Compound	Space group	Case	Method	Remark	Result	observed
Cs<sub>2</sub>MoOBr<sub>5</sub>	I4mm	(001) biaxial strain, ε = +1.5%	N12-SX	-	largest spin moment on one atom 0.867 μB	-
MoGe	Pm-3m	constrained to the MoSi lattice	MS2	doubtful	mean Fermi velocity 4.351 10⁵ m/s	-
NaSrTlCl6	P312	-	DFT-PBEsol	-	bulk modulus 17 GPa	-
B<sub>2</sub>Al<sub>2</sub>P<sub>3</sub>As	P3m1	-	DFT (r2SCAN)	-	energy of formation -0.27 eV per atom	-
wurtzite MgSe	-	(10-10) biaxial strain, ε = -1.2%	hybrid DFT (HSE06)	-	computed band gap 3.67 eV	unstrained MgSe (zinc blende, F-43m): band gap = 4.05 eV (300 K)
Nb<sub>2</sub>Ni	I4/mcm	(100) biaxial strain, ε = +2.4%	DFT (r2SCAN)	-	lowest optical phonon at the zone centre (negative if imaginary) 104.3 cm⁻¹	-
BaAu	P6<sub>3</sub>/mmc	-	DFT-PBEsol	-	elastic Debye temperature 142.7 K	-
Ca<sub>2</sub>PtGaO<sub>6</sub>	R-3	under an applied pressure of 12 GPa	hybrid DFT (HSE06)	without LO-TO splitting	top optical phonon 833 cm⁻¹	-
In<sub>5</sub>P<sub>2</sub>AsN<sub>2</sub>	R3m	-	r2SCAN+SOC	-	volume 21.9 Å³ per atom	-
Ta<sub>2</sub>O<sub>5</sub>	C2/m	under an applied pressure of 12 GPa	MS2	-	volume 12.8 Å³ per atom	Ta2O5 (Pmmm) at ambient pressure: volume = 12.73 Å³/atom (diffraction)
LiAg<sub>2</sub>Al	Fm-3m	constrained to the YAg<sub>2</sub>Al lattice	DFT-PBEsol	-	resistivity at 300 K 20.2 μΩ cm	-
Sr2CuO2Br	R-3m	-	DFT (r2SCAN)	-	lattice constant a 4.050 Å; lattice constant c 28.37 Å; density 4.335 g/cm³; mean distance to the nearest neighbour 2.254 Å	a = 4.024, c = 28.511 Å (diffraction)
AlSbSe<sub>3</sub>	C2/m	constrained to the AlAsSe<sub>3</sub> lattice	r2SCAN+D3(BJ)	-	computed band gap 1.00 eV	-
ZnSiN<sub>2</sub>	R-3m	+0.8% strain applied along the [0001] axis	PET-MAD-S 1.6 (machine-learned potential)	-	energy relative to the unstrained cell 0.821 meV/atom; uniaxial stress, positive in tension 3.977 GPa	-
Ga<sub>3</sub>AlAs<sub>2</sub>Sb<sub>2</sub>	P3m1	-	DFT (r2SCAN)	-	volume 25.8 Å³ per atom	-
Ca<sub>3</sub>Al<sub>4</sub>Cd<sub>2</sub>	P-62m	-	hybrid DFT (HSE06)	-	computed band gap 0.00 eV	-
NaBaHgAs	F-43m	-	PET-OMAD-S (machine-learned potential)	without LO-TO splitting	top optical phonon 133 cm⁻¹	-
CsLiSe	P4/nmm	-	DFT (r2SCAN)	-	volume 29.2 Å³ per atom	-
In<sub>2</sub>Ga<sub>2</sub>AlSb<sub>5</sub>	I-4m2	-	DFT-PBEsol	without LO-TO splitting	top optical phonon 314 cm⁻¹	-
NbPtSi	P4/nmm	-	TPSS	-	volume 15.5 Å³ per atom	NbPtSi (Pnma): volume = 15.00 Å³/atom (diffraction)
SnGe<sub>2</sub>	P-3m1	(0001) biaxial strain, ε = +1%	DFT (r2SCAN)	-	volume 27.3 Å³ per atom	-
Mo<sub>2</sub>CoPt<sub>5</sub>	Amm2	-	DFT-PBEsol	-	density of states within about 0.4 eV of the Fermi level 0.950 states/eV per atom; spin polarisation near the Fermi level -15.14 %; shear modulus (Hill average) 107.0 GPa; Young's modulus (Hill average) 285.6 GPa; highest zone-centre vibration of the computed cell 218.8 cm⁻¹; largest spin moment on one atom 0.897 μB	-
Ti<sub>3</sub>MoRu<sub>4</sub>	Pmmm	-	PET-MAD-S 1.6 (machine-learned potential)	without LO-TO splitting	top optical phonon 274 cm⁻¹	-
Mg<sub>2</sub>In<sub>3</sub>GaO<sub>8</sub>	R-3m	(11-20) biaxial strain, ε<sub>∥</sub> = -3.6%, ε<sub>⊥</sub> = 0	DFT-PBEsol	-	energy relative to the unstrained cell 36.06 meV/atom; mean in-plane stress, positive in tension -14.10 GPa	-